Computed values

Crystal & Symmetry & measured & Functional & E_form [eV/atom] \\
\hline
K2Pt3S4 & Fmmm, No. 69 & - & DFT-HSE06 & -0.86 \\
β′-TiCu4 & - & TiCu4 (Pnma): formation enthalpy = -27.65 kJ/mol (calorimetry) & DFT-PBE & -0.09 \\
LaCoOs3B4 & P2, No. 3 & - & DFT-r2SCAN & -0.44 \\
Cs3Tl2Cl5 & Cmmm & - & r2SCAN+rVV10 & -1.88 \\
GdAgAu & Pnma, No. 62 & - & DFT-r2SCAN & -0.60 \\
FeAsSe & P2/m, No. 10 & - & DFT-r2SCAN & -0.19 \\
Eu2ScTaO6 & P2_1/c, No. 14 & - & DFT-PBE & -3.17 \\
GdBiI6 & P-31c, No. 163 & - & r2SCAN+rVV10 & -1.05 \\
Cs2(N3)Br & P4/mbm, No. 127 & - & r2SCAN+rVV10 & -0.86 \\
TiBeB & P-6m2, No. 187 & - & DFT-r2SCAN & -0.58 \\
FeRuSb4 & P2/m, No. 10 & - & DFT-r2SCAN & -0.10 \\
Sr2HfGeO6 & P4/mbm, No. 127 & - & r2SCAN+rVV10 & -3.12 \\